yttrium iridium silicide (YIrSi) (Pnma, orthorhombic) | v2-sregTM | density of states N(E) averaged over approximately EF ± 0.4 eV 0.420 states/eV per atom
Rh-Ni compound Rh₃Ni (Pm3̄m, cubic) | DFT-PBEsol | density of states N(E) averaged over approximately EF ± 0.4 eV 1.463 states/eV per atom | spin polarization around the Fermi energy -6.27 % | maximum local spin moment 0.810 Bohr magnetons
Co-Cu compound Co₃Cu (R3̄m, rhombohedral), (112̄0) face, 3.7 Å thick film | DFT-HSE06 (remark: doubtful: the cells may be in different spin or electronic states, so their differences needn't come from the stated change) | density of states N(E) averaged over approximately EF ± 0.2 eV 0.210 states/eV per atom | spin polarization around the Fermi energy -1.96 % | maximum local spin moment 2.255 Bohr magnetons
SrCaIr2Si2 (P4mm) | DFT-r2SCAN | density of states N(E) averaged over approximately EF ± 0.4 eV 0.443 states/eV per atom
La-Ru-Sn compound LaRuSn (C2/m, monoclinic), (001) face, 19.9 Å thick film | DFT-PBEsol | WF 2.88 eV
ordered Mg₀.₂₅Zn₀.₇₅O (Cmcm, orthorhombic), (110) face, 11.0 Å thick film | DFT-PBEsol | calculated band gap Eg 1.47 eV [experiment: Mg0.25Zn0.75O (alloy, P63mc): band gap 3.83 eV (film, optical absorption)]
Sc-Zr-Rh compound Sc₅ZrRh₄ (P4/mmm, tetragonal), (110) face, 9.0 Å thick film | v2-sregTM | calculated band gap Eg 0.00 eV
ScIn2Al2N5 (Cm) | RS-DDH | calculated largest eigenvalue gap in the neighborhood of the Fermi level 3.087 eV | calculated energy of the lowest unoccupied state relative to the highest occupied state 3.087 eV
Sr2NH (R-3m), neutral Sr vacancy, 28-atom cell, from the pure elements | r2SCAN+rVV10 | ΔEf 4.28 eV
digallium trisulfide, nanosheet | r2SCAN+rVV10 | calculated largest eigenvalue gap in the neighborhood of the Fermi level 2.342 eV | calculated energy of the lowest unoccupied state relative to the highest occupied state 2.342 eV
GeSi₆Sn₅ (Cm, monoclinic), neutral Ge-on-Sn antisite defect (site 3 of 5), 36-atom host supercell | DFT-r2SCAN | density of states N(E) averaged over approximately EF ± 0.4 eV 0.083 states/eV per atom
A15 IrTi₃, Ga-on-Ti substitution, 1/24 substitution | DFT-PBEsol | density of states N(E) averaged over approximately EF ± 0.4 eV 1.228 states/eV per atom
1T-palladium diselenide, (112̄0) face, 3.8 Å thick film | DFT-r2SCAN | WF 4.55 eV [experiment: PdSe2 (puckered pentagonal layered, Pbca): work function 4.88 eV (film, 20 layers, Kelvin probe force microscopy)]
ordered Sr₁.₅Ca₀.₅SnO₄ (Amm2, orthorhombic) | WC | electron band mass 0.35 m_e
dinickel silicide (Pmmn, orthorhombic), (010) face, 3.8 Å thick film | DFT-HSE06 (remark: doubtful: it includes the strain energy of another functional's geometry) | E_surf 2.16 J m-2
molybdenum diarsenide (P2₁, monoclinic) | DFT-HSE06 | density of states N(E) averaged over approximately EF ± 0.4 eV 0.148 states/eV per atom
W-Ir-Ga compound WIr₂Ga (P4/mmm, tetragonal), (110) face, 8.0 Å thick film | DFT (LDA) | WF 4.83 eV
Mg3YZn3 (P63/m), neutral Mg-on-Y antisite, 28-atom cell | DFT-r2SCAN | mean outward displacement of first-shell atoms from the defect site -0.150 angstrom | maximum host-atom displacement 0.256 angstrom
Nb-Mo-Al compound Nb₂MoAl₉ (C2/m, monoclinic), neutral Nb-on-Al antisite defect (site 3 of 5), 36-atom host supercell | PBEsol+DMFT | max. long-lived d moment (PM state) 0.322 Bohr magnetons | largest instantaneous d-shell moment m_inst 1.750 Bohr magnetons
Ba₂I₂MgS₂ (I4/mmm, tetragonal), (100) face, 5.0 Å thick film | HISS | IP 6.60 eV
Ti-Nb-W-Al compound TiNbWAl (P4mm, tetragonal), (110) face, 11.5 Å thick film | DFT-PBEsol | calculated band gap Eg 0.00 eV
Mg-Y-Au-Ag compound Mg₃Y₃Au₂Ag (P6̄2m, hexagonal) | DFT-PBEsol | density of states N(E) averaged over approximately EF ± 0.4 eV 0.775 states/eV per atom
In4PAsSb2 (P-4m2), neutral In-on-Sb antisite, 32-atom cell | DFT-HSE06 | calculated energy of the lowest unoccupied state relative to the highest occupied state 0.000 eV
ordered Sn₀.₁₂₅Ge₀.₇₅Si₀.₁₂₅ (R3, rhombohedral) | vdW-DF-cx | density of states N(E) averaged over approximately EF ± 0.4 eV 0.179 states/eV per atom